DFT results

PET-OMat-S (machine-learned potential) predicts that AgCuGe2 (P-3m1) has a Voigt–Reuss–Hill shear modulus of 18.68 GPa, a Young's modulus E in the Hill approximation of 51.21 GPa, an elastic tensor component C11 of 90.43 GPa, an elastic tensor component C12 of 62.15 GPa, an elastic tensor component C13 of 42.30 GPa and an elastic tensor component C33 of 119.2 GPa.

PBEsol gives CaMgSi2O6 (R-3) a volume of 11.2 Å^3/atom. When CaMgSi2O6 (C2/c) is measured, the volume is 10.98 Å³/atom (diffraction).

HSE06@PBE gives rutile tin dioxide (+3% biaxial strain in the (001) plane, other dimensions held) a calculated E_g of 2.19 eV. In experiments on SnO2 (P42/mnm), the band gap is 3.6 eV (n-type).

GW (G0W0@PBE) gives CdBeSSe (P3m1) (-2.25% biaxial strain in the (0001) plane, other dimensions held) a calculated lowest direct bandgap of 1.876 eV.